Calculated properties

Crystal, Symmetry, Case, Theory, Remark, Result, expt.
TiS (titanium(II) sulfide), No. 216, -, PET-OMat-S (machine-learned potential), -, volume 20.2 Å³ per atom, TiS (R-3m): volume 14.86 Å³/atom (diffraction)
InGa₃O₆, No. 8, +0.5% biaxial strain parallel to (010), PET-OMat-S (machine-learned potential), -, volume 12.4 Å³ per atom, -
wurtzite indium(III) antimonide, -, -1% biaxial strain parallel to (0001), LDA, -, lowest optical phonon at the zone centre (negative if imaginary) 30.09 cm⁻¹, -
MgCuO₂, No. 187, +1% biaxial strain parallel to (0001), LDA, -, "density of states within about 0.2 eV of the Fermi level 0.443 states/eV per atom; mean Fermi velocity 2.950 10⁵ m/s; energy relative to the unstrained cell 1.590 meV/atom; mean in-plane stress, positive in tension 2.434 GPa", -
Sn₃Ge₄Se₄Te₃, No. 160, "+2.4% biaxial strain in (0001), no Poisson relaxation", PBEsol, -, calculated smallest direct gap 0.297 eV, -
Pb₃Tl₂O₅F₂, No. 139, lattice fixed to that of Pb₃In₂O₅F₂, r²SCAN, -, calculated band gap 0.68 eV, -
Mg₂TlInH₆, No. 123, -, PBE, doubtful: the gap is so narrow that the bands may be inverted, hole mass (harmonic mean over directions) 0.363 m_e, -
SnPbHf2O6, Amm2, -, LDA, -, energy of formation -2.90 eV per atom, -
Cs2O6IBr, Cm, -, PBEsol, -, static permittivity 6.7, -
SnBiSbTe4, R3m, -, LDA, -, volume 31.8 Å³ per atom, -
Mg₂Cd₃Te₅, No. 160, -1% [0001] uniaxial strain, PBEsol, -, "hole mass (harmonic mean over directions) 0.243 m_e; energy relative to the unstrained cell 0.545 meV/atom; uniaxial stress, positive in tension -0.462 GPa", -
TaNbP₂, No. 7, +1.5% biaxial strain parallel to (001), PBEsol, -, "energy relative to the unstrained cell 8.837 meV/atom; mean in-plane stress, positive in tension 6.148 GPa", -
TiV4Si3, I4/mcm, +1.5% biaxial strain in the (001) plane, PBE, -, volume 13.7 Å³ per atom, -
LuCrO₃ (lutetium chromite), No. 62, -, r²SCAN, not the ground state, net moment 0.60 μB per atom, -
cubic LaAlO3, Pm-3m, -, PW91, -, mean electron mass 0.57 electron masses, -
Pb₆S₅Se, No. 164, "+2.4% biaxial strain in (0001), no Poisson relaxation", PET-OMat-S (machine-learned potential), -, "energy relative to the unstrained cell 10.26 meV/atom; mean in-plane stress, positive in tension 2.430 GPa", -
Pb2HfTiO6, P4mm, -, LDA, doubtful, mean distance from the Hf site to its 5 nearest neighbours 2.008 Å, -
zinc-blende SiGe, -, -, HSE06, -, calculated smallest direct gap 2.691 eV, -
Al₆P₅N, No. 157, +1.2% biaxial strain parallel to (0001), PBE, -, calculated smallest direct gap 1.486 eV, -
Mg₂CaCl₆, No. 12, -, HSE06@PBE, -, calculated smallest direct gap 6.643 eV, -
WS2, -, sheet, HSE06, -, calculated band gap 2.42 eV, -
TaNbO₅, No. 10, sheared by +1.12% between the [010] and [100] axes, PBEsol, -, energy relative to the unstrained cell 0.297 meV/atom; shear stress 0.684 GPa, -
FePd, C2/m, -, PET-OMat-S (machine-learned potential), -, volume 13.9 Å³ per atom, -
cubic perovskite barium tin oxide, -, -, PBEsol, -, volume 14.1 Å³ per atom, volume 13.87 Å³/atom (diffraction)